Computed values

Pt2ZnPb2 in P-3m1
functional: LDA
electronic density of states near the Fermi level (within about 0.2 eV): 0.422 states/eV per atom

Cs<sub>2</sub>TcF<sub>6</sub> in P-3m1, No. 164
functional: MACE-MPA-0 (machine-learned potential)
volume per atom: 20.4 Å3/atom
measured: volume = 18.66 Å³/atom (200 K, diffraction)

SiSe2 in C2/c
functional: MACE-MPA-0 (machine-learned potential)
volume per atom: 27.7 Å3/atom
measured: SiSe2 (Ibam): volume = 28.28 Å³/atom (diffraction)

MgZnBiSbN<sub>4</sub> in Pc, No. 7, +2% biaxial strain in the (001) plane
functional: PBEsol
median optical excitation energy: 4.107 eV
total energy per atom referenced to zero strain: 2.863 meV/atom
mean in-plane stress σ<sub>∥</sub> (positive = tensile): 1.767 GPa